First-principles data

Crystal & Space group & Method & Result & lab value \\
\hline
LuAgF4 & Cm, no. 8 & HSE & computed lowest direct bandgap 4.46 eV; crystallographic density Dx 7.77 g/cm³ & - \\
Ir2Se2BrCl & Pmm2, no. 25 & HSE & computed lowest direct bandgap 0.69 eV & - \\
KInSe2 & R-3m, no. 166 & HSE & computed lowest direct bandgap 2.16 eV & KInSe2 (C2/c): band gap 2.71 eV (film, UV/visible spectroscopy) \\
KNa2CuO2 & I4mm & HSE & computed lowest direct bandgap 3.79 eV & - \\
SrYAgSe3 & Cmcm & HSEsol & computed lowest direct bandgap 2.32 eV; crystallographic density Dx 5.82 g/cm³; E_compound − E_competing phases 7 meV atom⁻¹ & - \\
Rb2HgPdF6 & Fm-3m, no. 225 & HSE & computed lowest direct bandgap 2.75 eV; crystallographic density Dx 5.58 g/cm³ & - \\
NbI4 (niobium tetraiodide) & Cmc21, no. 36 & HSE & computed lowest direct bandgap 1.03 eV & - \\
Na2Cd(CO3)2 & R-3, no. 148 & HSE & computed lowest direct bandgap 5.78 eV & - \\
rutile tin dioxide & P42/mnm, no. 136 & r2SCANh & computed lowest direct bandgap 2.79 eV; crystallographic density Dx 6.98 g/cm³ & band gap 3.6 eV (bulk), density 7 g/cm³ (cassiterite, synthetic) \\
CsGdHgS3 & Cmcm, no. 63 & r2SCAN+rVV10 & computed lowest direct bandgap 2.41 eV & - \\
Al2Te3 (aluminum telluride) & Cc, no. 9 & HSE & computed lowest direct bandgap 2.29 eV; crystallographic density Dx 4.45 g/cm³ & Al2Te3 (hexagonal, P63mc): density 4.5 g/cm³; Al2Te3 (wurtzite, P63mc): optical gap 2.2 eV (300 K) \\
KPbIF4 & I4mm, no. 107 & HSE & computed lowest direct bandgap 3.05 eV & - \\
Th2(CN2)N2 & Fmmm, no. 69 & HSE & computed lowest direct bandgap 3.14 eV & - \\
LaScN2 & P4/nmm, no. 129 & HSE & computed lowest direct bandgap 0.92 eV; crystallographic density Dx 5.66 g/cm³; E_compound − E_competing phases 164 meV atom⁻¹ & - \\
LiCa2SiN3 & C2/m, no. 12 & HSE & computed lowest direct bandgap 3.98 eV; crystallographic density Dx 2.99 g/cm³; E_compound − E_competing phases 31 meV atom⁻¹ & - \\
Cs2PdTe2 & Immm, no. 71 & HSE & computed lowest direct bandgap 1.99 eV & - \\